When Rb3Tl2InO6 in C2/m is calculated with PBEsol, the V/N is 16.2 Å3/atom.

When HgZnSe2 in P63mc is calculated with r2SCAN, the V/N is 26.0 Å3/atom.

We ran r2SCAN on germanium(IV) sulfide (GeS2) in I-42d (at p = 6 GPa) and found that its V/N is 20.2 Å3/atom. In the lab, GeS2 (I-42d) at ambient pressure shows a volume of 22.88 Å³/atom (diffraction).

When Al2GeS in I-42d is calculated with PET-OMAD-S (machine-learned potential), the V/N is 21.8 Å3/atom.